{"compound": "OSrTeZn", "space_group": "P6_3mc", "method": "r2SCAN meta-GGA", "computed band gap [eV]": 2.5}
{"compound": "BaCl8Cs6", "space_group": "Fm-3m", "method": "HSE06 hybrid DFT", "computed band gap [eV]": 6.2}
{"compound": "IrSbSe4", "space_group": "C2/m", "method": "HSE06 hybrid DFT", "computed band gap [eV]": 1.0}
{"compound": "Al4BaO7", "space_group": "C2/c", "method": "HSE06 hybrid DFT", "computed band gap [eV]": 5.4}
{"compound": "ordered Mg0.125Cd0.875Te", "space_group": "F-43m", "method": "DD-RSH-CAM with spin-orbit coupling", "computed band gap [eV]": 1.9}
{"compound": "AlPSZn", "space_group": "Pmn2_1", "method": "HSE06 hybrid DFT", "computed band gap [eV]": 2.9}
{"compound": "GeKS3Tl", "space_group": "C2/m", "method": "r²SCAN+rVV10", "computed band gap [eV]": 1.9}
{"compound": "Rh3Sn", "space_group": "P63/mmc", "method": "r2SCAN meta-GGA", "computed band gap [eV]": 0.0}
{"compound": "TlGaSe2", "space_group": "I4/mcm", "measured": "TlGaSe2 (monoclinic, C2/c): band gap 1.95 eV (indirect)", "method": "HSE06 hybrid DFT", "computed band gap [eV]": 0.9}
{"compound": "tin(II) telluride", "space_group": "Cmcm", "measured": "SnTe (Fm-3m): band gap 0.3 eV (0 K)", "method": "HSE06 hybrid DFT", "computed band gap [eV]": 0.2}
{"compound": "KNaPtTe2", "space_group": "Cmc2_1", "method": "r²SCAN+rVV10", "computed band gap [eV]": 1.2}
{"compound": "CaF6Ge", "space_group": "R-3", "method": "HSE06 hybrid DFT", "computed band gap [eV]": 9.0}
{"compound": "Hf2N2S", "space_group": "Immm", "method": "HSE06+D3", "computed band gap [eV]": 3.1}
{"compound": "GeIn2S", "space_group": "I-42d", "method": "HSE06+D3", "computed band gap [eV]": 0.8}
{"compound": "Ca2Ir2O7", "space_group": "Fd-3m", "method": "r2SCAN meta-GGA", "computed band gap [eV]": 0.0}
{"compound": "In2Li7", "space_group": "P-3m1", "method": "r2SCAN meta-GGA", "computed band gap [eV]": 0.0}
{"compound": "Rh4Pd5", "space_group": "I4/mmm", "method": "OFR2", "computed band gap [eV]": 0.0}
{"compound": "ZnInCl3", "space_group": "P1", "method": "HSE06 hybrid DFT", "computed band gap [eV]": 4.1}
{"compound": "BiSbTe3", "space_group": "P2/m", "method": "HSE06 hybrid DFT", "computed band gap [eV]": 0.6}
{"compound": "Pb2O(SO4)", "space_group": "C2/m", "method": "r²SCAN0", "computed band gap [eV]": 5.3}
{"compound": "HfN5Sc4", "space_group": "R-3m", "method": "r2SCAN meta-GGA", "computed band gap [eV]": 0.0}
{"compound": "GaO6SbSr2", "space_group": "I4/m", "measured": "band gap 3.83 eV (B-site ordered tetragonal double perovskite, powder, 300 K, diffuse reflectance)", "method": "HSE06 hybrid DFT", "computed band gap [eV]": 3.2}
{"compound": "rock-salt strontium oxide", "measured": "band gap 5.8 eV", "method": "HSE06 hybrid DFT", "computed band gap [eV]": 4.8}
{"compound": "MgSe4Tb2", "space_group": "Fd-3m", "method": "HSE06 hybrid DFT", "remark": "4f levels left out", "computed band gap [eV]": 2.1}